With HSEsol, we obtain for the (0001) surface of 4H-Ge (space group P63/mmc) (20.0 Å film, hydrogen-capped) a conduction band minimum below the vacuum level of 4.04 eV.
Calculations on the (110) surface of zinc-blende CdTe (space group F-43m) (18.4 Å film) with DFT-PBE yield a conduction band minimum below the vacuum level of 4.03 eV. As measured, CdTe (zinc blende, F-43m) has an electron affinity of 4.28 eV (300 K).
Calculations on a sheet of Ga2TeSe (space group R3m) (3 layers) with vdW-DF2 (remark: doubtful) yield a conduction band minimum below the vacuum level of 3.87 eV.
Calculations on the (100) KLaC2O6 surface (space group Pmn21, no. 31) (5.1 Å thick layer) with PBE+D3(BJ) yield a conduction band minimum below the vacuum level of 2.38 eV.
Calculations on the (11-20) surface of InGaNAs (space group P3m1) (3.8 Å film) with DFT-PBEsol yield a conduction band minimum below the vacuum level of 3.59 eV.
Calculations on the (110) PbSnO2 surface (space group Imma, no. 74) (7.9 Å thick layer) with DFT-PBE yield a conduction band minimum below the vacuum level of 3.16 eV.
Calculations on a sheet of GeBiSbTe4 (space group R3m, no. 160) (2 ML) with r2SCAN+rVV10 (remark: doubtful) yield a conduction band minimum below the vacuum level of 4.19 eV.
Calculations on the (001) surface of HfZrO4 (space group P21) (15.6 Å film) with DFT-PBEsol yield a conduction band minimum below the vacuum level of 1.50 eV.
With DFT-PBE, we obtain for the (11-20) ordered Cd0.5Zn0.5O surface (space group P3m1, no. 156) (3.4 Å thick layer) a conduction band minimum below the vacuum level of 4.41 eV.
With HSE06@PBE, we obtain for the (100) β-Ga2O3 surface (11.9 Å thick layer) a conduction band minimum below the vacuum level of 4.39 eV. When it is measured, the electron affinity is 4 eV (single crystal, (100) face, photoemission spectroscopy).
With HSE06@PBE, we obtain for the (100) surface of Pb3CdTe4 (space group C2/m) (14.6 Å film) a conduction band minimum below the vacuum level of 3.19 eV.
With DFT-PBEsol, we obtain for the (100) tetragonal ZrO2 surface (9.0 Å thick layer) a conduction band minimum below the vacuum level of 2.12 eV. In the lab, ZrO2 (phase not stated) shows an electron affinity of 2.5 eV.
With PBEsol+D3(BJ), we obtain for the (11-20) ordered Cd0.5Zn0.5Te surface (space group R3m, no. 160) (9.0 Å thick layer) a conduction band minimum below the vacuum level of 3.87 eV.
Calculations on a (100) film of SiO2 (approximately 8 Å thick) with HSEsol yield a conduction band minimum below the vacuum level of 3.56 eV.
Calculations on the (110) CsTlClI surface (space group P4mm, no. 99) (10.2 Å thick layer) with DFT (LDA) yield a conduction band minimum below the vacuum level of 2.48 eV.
With DFT-PBEsol, we obtain for a sheet of SbGaSe2S (remark: doubtful) a conduction band minimum below the vacuum level of 4.86 eV.
With DFT-PBEsol, we obtain for the (11-20) NaSnN surface (space group P63mc, no. 186) (5.0 Å thick layer) a conduction band minimum below the vacuum level of 2.21 eV.
Calculations on the (11-20) ordered In0.2Ga0.8Sb surface (space group R3m, no. 160) (8.8 Å thick layer) with PBE+D3 yield a conduction band minimum below the vacuum level of 3.92 eV.
With HSE06@PBE, we obtain for a sheet of PbSe (space group Cmcm, no. 63) (1 monolayer) a conduction band minimum below the vacuum level of 3.06 eV. When PbSe (Fm-3m) is measured, the electron affinity is 4.2 eV.
With vdW-DF-cx, we obtain for a sheet of InTe (space group R3m, no. 160) (3 ML) (remark: doubtful) a conduction band minimum below the vacuum level of 4.35 eV.
Calculations on the (110) NbP surface (space group I41md, no. 109) (8.2 Å thick layer) with DFT (r2SCAN) yield a conduction band minimum below the vacuum level of 3.91 eV.
With DFT-PBE, we obtain for the (11-20) ordered GeS0.5Te0.5 surface (space group R3m, no. 160) (6.0 Å thick layer) a conduction band minimum below the vacuum level of 4.15 eV.
With DFT-PBEsol, we obtain for the (110) surface of zinc-blende ZnSe (space group F-43m) (10.1 Å film) a conduction band minimum below the vacuum level of 3.88 eV. Measurements on it find an electron affinity of 4.12 eV ((110) face, photoemission ionisation energy minus band gap).
With DFT-PBE, we obtain for a sheet of ordered WS1.5Se0.5 (space group Cm, no. 8) (3 ML) (remark: doubtful) a conduction band minimum below the vacuum level of 4.86 eV.
Calculations on a sheet of ordered SnS0.5Se0.5 (space group Amm2, no. 38) (1 monolayer) with rev-vdW-DF2 (remark: doubtful) yield a conduction band minimum below the vacuum level of 3.48 eV.
Calculations on the (11-20) surface of delafossite CuInO2 (space group R-3m) (10.1 Å film) with hybrid DFT (HSE06) yield a conduction band minimum below the vacuum level of 4.05 eV.
With revTPSS, we obtain for a sheet of ordered ZrSe1.5S0.5 (space group Cm, no. 8) (1 monolayer) a conduction band minimum below the vacuum level of 5.29 eV.
With DFT-PBEsol, we obtain for a (111) film of Cs2GeCl6 (thickness of about 11 Å, with substitution of the outermost Cs by Cu) a conduction band minimum below the vacuum level of 6.53 eV.
With DFT-PBE, we obtain for a sheet of 2H-WTe2 (2 ML) a conduction band minimum below the vacuum level of 3.68 eV.
Calculations on the (001) K2NiF4-type Ba2SnO4 surface (6.6 Å thick layer) with vdW-DF-cx yield a conduction band minimum below the vacuum level of 0.84 eV.
With DFT (LDA), we obtain for a sheet of 4H-SnSe2 (1 monolayer) a conduction band minimum below the vacuum level of 5.61 eV. Experimentally, SnSe2 (P-3m1) has an electron affinity of 5.18 eV (n-type).
Calculations on the (010) Pb2O3 surface (space group Cmcm, no. 63) (11.1 Å thick layer) with vdW-DF2 yield a conduction band minimum below the vacuum level of 4.18 eV.